Calculated properties

In experiments on unstrained ZnGeN2 (orthorhombic, Pna21), the band gap is 3.3 eV. According to PBE, zinc germanium nitride [P2₁/c, No. 14] ([100] axis strained uniaxially by +1%) has a computed band-gap energy of 1.47 eV.
According to r2SCAN, TaVCN [P6̄, No. 174] (in the TaNbCN lattice) has a computed band-gap energy of 0.00 eV.
At the HSE06@PBE level, NbSe₂Br₂ [C2/m, No. 12] (biaxial ε∥ = +2.4%, (001) plane) shows a computed band-gap energy of 1.20 eV.
According to PBE0@PBE, KNbO3 [Amm2] (+4.5% shear strain between [001] and [010]) has a computed band-gap energy of 4.41 eV.
According to GLLB-SC, Ga4B3P7 [Cm] has a computed band-gap energy of 1.18 eV.
According to LDA, Fe₂Co₂Pt₃ [I4mm, No. 107] has a computed band-gap energy of 0.00 eV.
According to PBE, Cd₂InGaO₅ [P6₃/mmc, No. 194] has a computed band-gap energy of 0.25 eV.
According to PW91, CdMn₂ZnTe₄ [R3m, No. 160] ([112̄0] axis strained uniaxially by +0.8%) has a computed band-gap energy of 0.47 eV.
According to PBE0+D3(BJ)-ATM, Sr₃Zr₂TiO₉ [Cmmm, No. 65] (shear strain of +1.5% between the [010] and [100] directions) has a computed band-gap energy of 4.88 eV.
At the PBEsol level, ScNi6AsP3 [P-6m2] (+1.2% uniaxial strain along [0001]) shows a computed band-gap energy of 0.00 eV.
At the r2SCAN level, SmCo2Ge2 [I4/mmm] (-2.4% biaxial strain in the (001) plane) shows a computed band-gap energy of 0.00 eV.
According to PBE, LiMoP₂O₈ [P3, No. 143] has a computed band-gap energy of 0.00 eV.
According to PBEsol, AuAgSn₂ [P3m1, No. 156] has a computed band-gap energy of 0.00 eV.
According to PBE0@PBE, Al₃As₂Sb [C222₁, No. 20] has a computed band-gap energy of 2.49 eV.
At the r2SCAN level, Ti2NO [R-3m] (on the lattice of Zr2NO) shows a computed band-gap energy of 0.00 eV.
In experiments on InN (P63mc), the band gap is 0.7 eV (wurtzite, 298 K, approximate). At the B3PW91 level, wurtzite indium nitride shows a computed band-gap energy of 0.96 eV.
In the lab, AlH3 (R-3c) shows an optical gap of 3.72 eV (powder, UV-vis diffuse reflectance absorption edge). At the r2SCANh level, α-alane shows a computed band-gap energy of 3.40 eV.
According to HSE06@PBE, In₂Ga₂AlP₅ [Cm, No. 8] has a computed band-gap energy of 2.14 eV.
According to PBE0@PBE, GaAlN2 [Pmn21] (+1.5% biaxial strain in the (100) plane) has a computed band-gap energy of 4.63 eV.
According to HSE06@PBE, KMgSb [P4/nmm, No. 129] (biaxial ε∥ = -1.5%, (110) plane) has a computed band-gap energy of 1.91 eV.
At the LDA level, cubic ScPb2TaO6 [Fm-3m] shows a computed band-gap energy of 2.53 eV.
When unstrained H2 (solid, P63/mmc) is measured, the optical gap is 11.1 eV (solid hydrogen, absorption edge, approximate). According to GW (G₀W₀@LDA), hydrogen [Cmmm, No. 65] (shear strain of +0.75% between the [010] and [100] directions) has a computed band-gap energy of 14.09 eV.
At the PBE+D3 level, Cd₂ZnSTe₂ [Imm2, No. 44] shows a computed band-gap energy of 0.54 eV.
Experiment gives InTe (tetragonal TlSe-type, I4/mcm) at ambient pressure a band gap of 0.4 eV (77 K, scanning tunnelling spectroscopy). According to HSE06, indium monotelluride-I (under 6 GPa pressure) has a computed band-gap energy of 0.00 eV.